ordered In₀.₆Ga₀.₄Sb (#22) by LDA => theoretical E_gap (HOMO-LUMO) 0.000 eV
Ti₂CoIr₃ (#31) by LDA => near-Fermi-level density of states (DOS, window half-width ≈ 0.4 eV) 0.794 states/eV per atom
Mo₃Re₂S₁₀ (#8), sheet, 1L by rVV10 => E_vac − E_CBM 4.50 eV
(110)-oriented ScTi₄Ir₅ surface (#123), 8.3 Å thick film by r2SCAN+SOC => WF 4.35 eV
(101̄0)-oriented ScHf₂N₃ surface (#164), 13.7 Å thick film by SOGGA (remark: doubtful: it includes the strain energy of another functional's geometry) => surface energy σ 3.41 J/m^2
HfPtNiZn (I-4m2) by HSE => near-Fermi-level density of states (DOS, window half-width ≈ 0.4 eV) 0.294 states/eV per atom
CsReCl6, (11-20) film, about 14 Å thick (on the ordered crystal's own axes), with I for the outermost Cl by r²SCAN => maximum site-projected spin moment 1.450 μ_B
BiB₂O₄F (#145), Ge_{B} (next to 1 F and 3 O), 1/6 substitution by r²SCAN (remark: doubtful: the cell isn't fully relaxed) => total spin moment per cell 1 μ_B, maximum site-projected spin moment 0.150 μ_B
NpAl₂ (#227), Ta_{Np}, 1/8 substitution by MACE-MPA-0 (machine-learned potential) => ΔE_sub 0.38 eV
CdCl2-type CoCl₂, sheet, 3L by r2SCAN+SOC => theoretical electronic band gap 1.50 eV [measured: CoCl2 (R-3m): band gap 3.9 eV (film, 1 layer, scanning tunnelling spectroscopy at low temperature)]
Cu₇BiO₁₂ (#204) by vdW-DF2 => near-Fermi-level density of states (DOS, window half-width ≈ 0.4 eV) 0.441 states/eV per atom
ordered Mg₀.₅Zn₀.₅O (#122), neutral Va_{Mg}, 32-atom simulation cell, +0.75% equibiaxial strain parallel to (001) by HSE => theoretical largest gap near EF 1.826 eV, theoretical E_gap (HOMO-LUMO) 1.208 eV, total spin moment per cell 2 μ_B, maximum site-projected spin moment 0.417 μ_B [measured: Mg0.5Zn0.5O (alloy, P63mc): band gap 4.5 eV (film)]
Pt3PdS8 (R-3m), sheet, 2 layers by rev-vdW-DF2 => E_vac − E_CBM 5.47 eV
In3AsS3 (P1), Sn substituting for As, 1 in 4 by vdW-DF-cx (remark: doubtful) => total spin moment per cell 0.003 μ_B, maximum site-projected spin moment 0.001 μ_B
Al₄InGaN₂As₄ (#8) by r²SCAN => mean nearest-neighbour distance of In 2.248 Å, mean nearest-neighbour distance of Al 2.080 Å
In₅Ga₃Se₄S₄ (#1), neutral S_{Se} (site 3 of 4), 32-site supercell, all Δμ = 0 relative to the elemental phases by r2SCAN+D3(BJ) => defect formation enthalpy ΔHf -0.27 eV
Tl₂SeSO₄F₂ (#6) by GGA-PBEsol => mh* (harmonic average over directions) 1.921 m_0, ΔH_mix relative to TlSeO₂F (P21/m) and TlSO₂F (P21/m) 0.813 meV per atom
Cs₂AuCuSe₂ (#12) by r²SCAN => effective mass of electrons 0.40 m_0
(100)-oriented HfTiCu₃ surface (#129), 7.9 Å thick film by GGA-PBEsol => WF 3.93 eV
(112̄0)-oriented Ca₄PdAu₂Ag surface (#166), 12.6 Å thick film by optPBE-vdW => WF 3.12 eV
La₂Ni₃GaGe₄ (#115), neutral Ga_{La}, 30-site supercell, all Δμ = 0 relative to the elemental phases by r2SCAN+rVV10 => defect formation enthalpy ΔHf 3.90 eV
Y2AuCuSi2 (P-6m2) by GGA-PBEsol => formation energy per atom -0.80 eV per atom
Zr₆PtSb₂ (#157), Ga_{Sb}, 1/12 substitution by GGA-PBEsol => ΔE_sub 0.90 eV
(110)-oriented RbCl₂F surface (#123), 16.8 Å thick film by vdW-DF3-opt1 => ionization energy 6.35 eV
Mg₄HfZr₃Rh₄Ga₄ (#215) by MS0 => formation energy per atom -0.61 eV per atom
(100)-oriented Pd₆CuAs surface (#139), 10.1 Å thick film by r²SCAN => theoretical electronic band gap 0.00 eV
Y₃Ru₃Ga₈ (#12), Ca_{Y} (16-fold site), 1/6 substitution by LDA => near-Fermi-level density of states (DOS, window half-width ≈ 0.4 eV) 0.530 states/eV per atom
Co2Pt (I41/amd) by N12 => near-Fermi-level density of states (DOS, window half-width ≈ 0.4 eV) 1.226 states/eV per atom, spin polarization around the Fermi energy -53.90 %, maximum site-projected spin moment 1.687 μ_B
Ni2GaGeO6 (R3), neutral Ni vacancy (site 1 of 2), 40-atom cell, from the pure elements by r²SCAN => defect formation enthalpy ΔHf 3.29 eV
GaAlSe₃, Ge_{Ga} in a sheet, 1/6 substitution by BEEF-vdW (remark: doubtful) => ionization energy 5.32 eV
InGaAl3Sb5 (Cm), (010) surface, 6.6 Å film by HSE03 => theoretical direct gap Eg,dir 0.686 eV
WMo₂S₃Te₃ (#8) by r2SCAN+rVV10 => mean atomic volume 21.5 A^3/atom